{"formula": "rhombohedral H4MnAs3NS6", "sg": "#146", "case": "ε_biax = +0.75% in the (0001) plane", "xc": "r2SCAN+rVV10", "cell volume per atom [A^3/atom]": 18, "measured": "unstrained H4MnAs3NS6 (R3): volume 17.63 Å³/atom (93 K, diffraction)"}
{"formula": "Mn2CoIn", "sg": "F-43m", "xc": "PET-OMat-S (machine-learned potential)", "cell volume per atom [A^3/atom]": 14}
{"formula": "orthorhombic Ag5Co", "sg": "#65", "xc": "SevenNet-l3i5 (machine-learned potential)", "remark": "not the ground state", "cell volume per atom [A^3/atom]": 17}
{"formula": "stannite Cu2CdGeSe4", "sg": "I-42m", "case": "-3% biaxial strain in the (100) plane", "xc": "PET-OMat-S+D3(BJ) (machine-learned potential)", "cell volume per atom [A^3/atom]": 22}
{"formula": "cubic ZnSbAs", "sg": "#198", "case": "pressurized to 1 GPa", "xc": "r2SCAN", "cell volume per atom [A^3/atom]": 22}
{"formula": "trigonal ordered CdBe2Se1.5Te1.5", "sg": "#156", "xc": "PBEsol", "cell volume per atom [A^3/atom]": 23}
{"formula": "tetragonal GaNb2", "sg": "#139", "xc": "PET-MAD-S 1.6 (machine-learned potential)", "cell volume per atom [A^3/atom]": 17}
{"formula": "monoclinic C2Br6Se", "sg": "#11", "case": "pressurized to 3 GPa", "xc": "r2SCAN+D3(BJ)", "cell volume per atom [A^3/atom]": 25}
{"formula": "RbFe2F5", "sg": "Imma", "xc": "PBE+U", "cell volume per atom [A^3/atom]": 17}
{"formula": "orthorhombic Al5Co6Si", "sg": "#65", "xc": "HSEsol", "remark": "doubtful", "cell volume per atom [A^3/atom]": 11}
{"formula": "rhombohedral CrNb3C3", "sg": "#160", "xc": "PBEsol", "cell volume per atom [A^3/atom]": 11}
{"formula": "TaNbMn2Ni4", "sg": "P4/mmm", "case": "+1% uniaxial strain along [001]", "xc": "PBEsol", "cell volume per atom [A^3/atom]": 12}
{"formula": "LuCr4C4", "sg": "I4/m", "xc": "r2SCAN", "cell volume per atom [A^3/atom]": 11}
{"formula": "triclinic C9H8INO2S", "sg": "#2", "case": "pressurized to 6 GPa", "xc": "PET-MAD-S 1.6+D3(BJ) (machine-learned potential)", "cell volume per atom [A^3/atom]": 9, "measured": "C9H8INO2S (P-1) at ambient pressure: volume 12.69 Å³/atom (298 K, diffraction)"}
{"formula": "D03 GaFe3", "xc": "SevenNet-l3i5 (machine-learned potential)", "cell volume per atom [A^3/atom]": 12, "measured": "GaFe3 (Pm-3m): volume 12.67 Å³/atom (diffraction)"}
{"formula": "monoclinic CsHTe", "sg": "#11", "xc": "PBEsol+D4", "cell volume per atom [A^3/atom]": 35}